| crystal | symmetry | system | theory | remark | result | expt. |
|---|---|---|---|---|---|---|
| Ag₂HgGeSe₃Te | Cm | substitutional copper on the silver site, substituted fraction x = 1/8 | HISS | - | calculated widest DOS gap near the Fermi level EF 0.693 eV; calculated ε(lowest unoccupied) − ε(highest occupied) 0.693 eV | - |
| D022 niobium trialuminide | - | - | r2SCAN | - | calculated VBM–CBM gap 0.00 eV | NbAl3 (tI8 (Al3Ti type), I4/mmm): band gap = 0 eV (a metal, no gap) |
| Hf₆C | P3̄1m | substitutional germanium on the carbon site, substituted fraction x = 1/4 | r2SCAN+SOC | - | DOS near EF (about ±0.4 eV) 0.751 states/eV per atom | - |
| Sc₂Pt₅Zn | Pbam | - | WC | - | DOS near EF (about ±0.4 eV) 0.168 states/eV per atom | - |
| beta-Li3TaO4 | C2/c | P substituting for O (site 4 of 4), 1 in 16 | HSE06 | - | calculated widest DOS gap near the Fermi level EF 1.344 eV; calculated ε(lowest unoccupied) − ε(highest occupied) 1.279 eV; total magnetic moment per cell 1 μB; largest atomic spin magnetic moment 0.347 μB | undoped Li3TaO4 (C2/c): smallest direct gap = 4.85 eV (diffuse reflectance) |
| OsClBr₃ | Cc | substitutional iron on the osmium site, substituted fraction x = 1/6 | HISS | - | calculated widest DOS gap near the Fermi level EF 0.849 eV; calculated ε(lowest unoccupied) − ε(highest occupied) 0.849 eV; total magnetic moment per cell 16 μB; largest atomic spin magnetic moment 4.058 μB | - |
| (110) zinc-blende aluminium arsenide surface | F4̄3m | slab thickness = 8.0 Å | r2SCAN | - | specific surface energy 0.85 J/m2 | - |
| Ag₃NbS₄ | P4̄3m | substitutional zinc on the silver site, substituted fraction x = 1/12 | Hartree-Fock | doubtful | calculated widest DOS gap near the Fermi level EF 7.585 eV | - |
| aurous iodide | Cmme | substitutional tellurium on the iodine site, substituted fraction x = 1/16 | r2SCAN+D3(BJ) | - | unit-cell edge length a 5.843 Å; unit-cell edge length b 6.194 Å; unit-cell parameter c 7.181 Å; ⟨d⟩ from the doped site to its 2 NNs 2.559 Å; ΔV/V (per-atom volumes) -0.322 % | - |
| B1 indium mononitride | - | substitutional vanadium on the indium site, substituted fraction x = 1/16 | revM06 | doubtful: the run may have ended in a false, metastable or unconverged electronic or spin state | calculated widest DOS gap near the Fermi level EF 2.546 eV; calculated ε(lowest unoccupied) − ε(highest occupied) 2.546 eV | undoped InN (phase not stated): band gap = 0.7 eV (approximate, revised value) |
| NiPtAl | Pnma | - | EAM (force field) | - | VRH shear modulus G 48.34 GPa; Young's modulus (Voigt–Reuss–Hill average) 132.3 GPa; frequency of the highest optical mode at Γ in the computed cell 310.7 cm⁻¹; alloy formation enthalpy from the Pnma parent compounds Pt₂Al and Ni₂Al -56.51 meV/atom; Poisson's ratio (Voigt–Reuss–Hill average) 0.368; longitudinal sound speed in the polycrystalline material 4.513 km/s | - |
| Ba2UCuO6 | I4/m | S substituting for O (4-fold site), 1 in 18 | SevenNet-0 (machine-learned potential) | - | substitution energy E_sub 2.47 eV | - |
| Ag2HgGeTeS3 | P1 | - | PBEsol+D3(BJ) | doubtful: it includes the strain energy of another functional's geometry | alloy formation enthalpy from the I4̄ parent compounds Ag₂HgGeTe₄ and Ag₂HgGeS₄ 9.087 meV/atom | - |
| (110) Ru₄RhPt₃ surface | P4mm | slab thickness = 9.5 Å | r2SCAN | - | average distance from each atom to its closest neighbor 2.597 Å; film thickness measured between the outermost atomic centers 7.720 Å; separation of the closest pair of atoms 2.495 Å | - |
| AuCu4Mg4 | I4/mmm | - | SevenNet-l3i5 (machine-learned potential) | - | volume per atom 15.8 Å^3/atom | - |
| La₈PdSn₂ | C2/m | - | r2SCAN | doubtful: it relaxed to a cell whose proportions differ from the given one's by over 8% | volume per atom 32.7 Å^3/atom | - |
| 2H-ScCuO₂ | P6₃/mmc | substitutional vanadium on the scandium site, substituted fraction x = 1/8 | r2SCAN | - | total magnetic moment per cell 2 μB | - |
| (110) Ca₄Mg₅Sc surface | P4/mmm | slab thickness = 5.4 Å | r2SCAN | - | average distance from each atom to its closest neighbor 3.172 Å; film thickness measured between the outermost atomic centers 3.180 Å; separation of the closest pair of atoms 2.935 Å | - |
| PtAu₂Cu₃ | C2/m | neutral antisite platinum on the gold sublattice (site 2 of 3), relative to the pure elements, supercell of 36 atoms | r2SCAN+SOC | doubtful: it includes the strain energy of another functional's geometry | formation enthalpy -0.18 eV | - |
| (112̄0) ordered LaCuGe₀.₅Sn₀.₅ surface | P6̄m2 | slab thickness = 4.4 Å | PBEsol | - | specific surface energy 1.20 J/m2 | - |
| MnAl₂Ge | - | (001)-oriented slab, ~8 Å thick, indexed on the ordered crystal's axes | HSE06 | - | DOS near EF (about ±0.2 eV) 0.342 states/eV per atom; largest atomic spin magnetic moment 3.034 μB | - |
| ordered Ta₁.₅Nb₁.₅In | I4mm | - | PBEsol | - | bulk elastic modulus 163 GPa | - |
| ordered In₀.₄Ga₀.₆Sb | F222 | substitutional sulfur on the antimony site (next to 4 Ga and 2 Sb), substituted fraction x = 1/15 | PBEsol | - | DOS near EF (about ±0.4 eV) 0.406 states/eV per atom | - |
| (110) RhCo₂Ni surface | P4mm | slab thickness = 3.6 Å | r2SCAN | - | DOS near EF (about ±0.2 eV) 0.887 states/eV per atom; spin polarisation of the electronic states near the Fermi level -62.70 %; largest atomic spin magnetic moment 2.137 μB | - |